Calculated properties

cubic potassium tantalate, -4.5% uniaxial strain along [001], other dimensions held / rVV10 / computed direct gap Eg,dir: 2.795 eV [measured: unstrained KTaO3 (Pm-3m): smallest direct gap 4.15 eV (295 K, spectroscopic ellipsometry)]
Hf3TiN4 (Pm-3m) / PBEsol / a: 4.444 Å / ρ: 12.10 g/cc / ⟨dNN⟩: 2.222 Å
Ga2ScN3 (I-4m2) / LDA / conduction-band effective mass: 0.26 mₑ
NaCl-type strontium telluride, +1.6% biaxial strain in the (001) plane / GLLB-SC / computed band gap: 3.4 eV [measured: unstrained SrTe (Fm-3m): smallest direct gap 3.6 eV (optical spectroscopy)]
C54 niobium disilicide / PET-OMat-S (machine-learned potential) / volume: 15 Å³ per atom [measured: NbSi2 (P6222): volume 14.60 Å³/atom (diffraction)]
NbRu₂Al (Fm-3m), at 6 GPa / PBEsol / volume: 14 Å³ per atom [measured: NbRu2Al (Fm-3m) at ambient pressure: volume 14.43 Å³/atom (diffraction)]
rock-salt PbSe (Fm-3m) / RPBE / volume: 31 Å³ per atom [measured: volume 28.67 Å³/atom (298 K, diffraction)]
antifluorite Na2Se (Fm-3m) / r2SCAN / volume: 26 Å³ per atom [measured: volume 26.31 Å³/atom (diffraction)]
Ru₂Rh (P-3m1) / PBEsol / compression modulus: 324 GPa
α-lithium iodate / PBE0 / computed band gap: 5.4 eV [measured: band gap 4.43 eV (experimental indirect gap at room temperature)]
CaAl₂Si₂ (P-3m1) / AM05 / computed band gap: 0.0 eV [measured: band gap 0 eV (CaAl2Si2 type, a metal, no gap)]
RbLiSe (P4/nmm) / r2SCAN / harmonic mean of the directional hole effective masses: 0.949 mₑ